* La2CoPdGe4Si2 (space group P4mm), 2 + 2 superlattice: r2SCAN meta-GGA density 6.986 g/cm³, mean distance to the nearest neighbour 2.540 Å, lattice constant a 4.383 Å, lattice constant c 19.54 Å, mean distance from Pd to its 5 nearest neighbours 2.479 Å, mean distance from Co to its 5 nearest neighbours 2.356 Å
* yttrium scandium zinc nitride (Y₃Sc₃Zn₂N₂) (space group R3̄m), (1+1) SL: r2SCAN meta-GGA density 4.843 g/cm³, mean distance to the nearest neighbour 2.464 Å, lattice constant a 6.478 Å, lattice constant c 15.86 Å, mean distance from Sc to its 2 nearest neighbours 2.203 Å, mean distance from Y to its 2 nearest neighbours 2.384 Å
* YZnAsO (space group P4/nmm): r2SCAN meta-GGA density 5.907 g/cm³, mean distance to the nearest neighbour 2.394 Å, lattice constant a 3.940 Å, lattice constant c 8.881 Å, mean distance from Y to its 4 nearest neighbours 2.247 Å; vs observed: a = 3.942, c = 8.84 Å (single crystal, single-crystal X-ray diffraction)
* SrCaVO3 (space group P2/m), 1 + 1 superlattice: HSE06 hybrid DFT (remark: not the ground state) density 4.705 g/cm³, mean distance to the nearest neighbour 2.327 Å, lattice constant a 5.872 Å, lattice constant b 3.386 Å, lattice constant c 8.047 Å, β of the conventional cell 90.05 °
* NbMo2 (space group P-3m1): r2SCAN meta-GGA density 9.664 g/cm³, mean distance to the nearest neighbour 2.757 Å, lattice constant a 4.505 Å, lattice constant c 2.785 Å, mean distance from Nb to its 8 nearest neighbours 2.771 Å
* As2 In2 S1 Se4 Te1 (space group P3m1), (1+1) SL: r2SCAN+rVV10 density 5.700 g/cm³, mean distance to the nearest neighbour 2.686 Å, lattice constant a 3.905 Å, lattice constant c 18.86 Å, mean distance from S to its 6 nearest neighbours 2.797 Å, mean distance from Te to its 6 nearest neighbours 3.007 Å
* nickel iridium germanide (NiIrGe₂) (space group P2₁/c), (2+2) SL: r2SCAN meta-GGA density 11.36 g/cm³, mean distance to the nearest neighbour 2.398 Å, lattice constant a 6.850 Å, lattice constant b 6.117 Å, lattice constant c 5.528 Å, β of the conventional cell 90.22 °
* chromium iron nitride (Cr₃Fe₃N₂) (space group P312), (2+2) SL: DFT (PBEsol) density 7.479 g/cm³, mean distance to the nearest neighbour 1.886 Å, lattice constant a 4.599 Å, lattice constant c 8.521 Å, mean distance from Cr to its 2 nearest neighbours 1.896 Å, mean distance from Fe to its 2 nearest neighbours 1.879 Å
* Cr-Cu-Pt compound Cr₆CuPt (space group Pm3̄), (1+1) SL: DFT (PBEsol) density 10.04 g/cm³, mean distance to the nearest neighbour 2.236 Å, lattice constant a 4.552 Å, mean distance from Pt to its 12 nearest neighbours 2.578 Å, mean distance from Cu to its 12 nearest neighbours 2.514 Å
* MgPb2SnS4 (space group C2/m): HSE06 hybrid DFT density 5.961 g/cm³, mean distance to the nearest neighbour 2.733 Å, lattice constant a 13.54 Å, lattice constant b 4.045 Å, lattice constant c 7.094 Å, β of the conventional cell 100.6 °
* Fe-Co-Ga compound Fe₂CoGa₄ (space group I4/mmm): r2SCAN meta-GGA density 8.291 g/cm³, mean distance to the nearest neighbour 2.445 Å, lattice constant a 5.631 Å, lattice constant c 5.680 Å, mean distance from Ga to its 6 nearest neighbours 2.445 Å
* C11b TaNi₂: r2SCAN meta-GGA density 12.77 g/cm³, mean distance to the nearest neighbour 2.580 Å, lattice constant a 3.149 Å, lattice constant c 7.822 Å; vs observed: a = 3.16, c = 7.95 Å (Cr2Al type, X-ray powder diffraction)
* Co-Fe-Ag compound Co₈FeAg (space group P2/c), (2+2) SL: DFT (PBEsol) density 9.450 g/cm³, mean distance to the nearest neighbour 2.414 Å, lattice constant a 10.28 Å, lattice constant b 5.055 Å, lattice constant c 4.337 Å, β of the conventional cell 98.05 °
* iridium platinum silicide (IrPtSi₂) (space group Pmc2₁), (1+1) SL: r2SCAN meta-GGA density 12.58 g/cm³, mean distance to the nearest neighbour 2.403 Å, lattice constant a 3.546 Å, lattice constant b 6.046 Å, lattice constant c 5.460 Å, mean distance from Pt to its 10 nearest neighbours 2.678 Å
* GdAsO4 (space group I41/amd): DFT (PBEsol) density 6.092 g/cm³, mean distance to the nearest neighbour 1.803 Å, lattice constant a 7.138 Å, lattice constant c 6.338 Å, mean distance from As to its 4 nearest neighbours 1.699 Å; vs observed: a = 7.133, c = 6.358 Å (zircon)
* SnGeSe4 (space group I-4), 1 + 1 superlattice: r2SCAN meta-GGA density 4.630 g/cm³, mean distance to the nearest neighbour 2.397 Å, lattice constant a 6.044 Å, lattice constant c 9.959 Å, mean distance from Ge to its 4 nearest neighbours 2.366 Å, mean distance from Sn to its 4 nearest neighbours 2.557 Å
* Ge1 Ir1 Pd1 Si1 Ti2 (space group Pm), (1+1) SL: r2SCAN meta-GGA density 9.159 g/cm³, mean distance to the nearest neighbour 2.496 Å, lattice constant a 6.344 Å, lattice constant b 3.827 Å, lattice constant c 7.394 Å, β of the conventional cell 90.04 °
* Ta-Cu-Ni-Pd compound TaCuNiPd (space group P2₁/m), (1+1) SL: r2SCAN meta-GGA density 12.52 g/cm³, mean distance to the nearest neighbour 2.589 Å, lattice constant a 4.598 Å, lattice constant b 4.442 Å, lattice constant c 5.320 Å, β of the conventional cell 90.68 °
* FeNiZn4CdAg (space group Pmm2), 2 + 2 superlattice: DFT (PBEsol) density 8.908 g/cm³, mean distance to the nearest neighbour 2.669 Å, lattice constant a 3.738 Å, lattice constant b 5.451 Å, lattice constant c 10.91 Å, mean distance from Cd to its 12 nearest neighbours 2.712 Å
* Ti2Co2SiGe (space group P21/m), 2 + 2 superlattice: r2SCAN meta-GGA density 6.602 g/cm³, mean distance to the nearest neighbour 2.398 Å, lattice constant a 6.149 Å, lattice constant b 3.728 Å, lattice constant c 6.898 Å, β of the conventional cell 90.47 °
* Co1 Ge1 Si1 (space group P4/mbm), (1+1) SL: r2SCAN meta-GGA density 6.928 g/cm³, mean distance to the nearest neighbour 2.424 Å, lattice constant a 5.570 Å, lattice constant c 4.933 Å, mean distance from Ge to its 15 nearest neighbours 2.799 Å, mean distance from Si to its 15 nearest neighbours 2.793 Å
* As2 Ca2 Eu2 O1 (space group I4/mmm), (1+1) SL: DFT (PBEsol) density 5.727 g/cm³, mean distance to the nearest neighbour 2.601 Å, lattice constant a 4.509 Å, lattice constant c 15.68 Å, mean distance from Eu to its nearest neighbour 2.686 Å, mean distance from Ca to its nearest neighbour 2.255 Å
* indium(II) sulfide (space group Fm3̄m): r2SCAN meta-GGA density 5.448 g/cm³, mean distance to the nearest neighbour 2.818 Å, lattice constant a 5.636 Å, mean distance from S to its 6 nearest neighbours 2.818 Å; vs observed: InS (orthorhombic, Pnnm): density = 5.2 g/cm³ (298 K)
* Nb3In (space group Pm-3n): r2SCAN meta-GGA density 8.754 g/cm³, mean distance to the nearest neighbour 2.731 Å, lattice constant a 5.305 Å, mean distance from In to its 12 nearest neighbours 2.966 Å; vs observed: a = 5.303 Å (A15)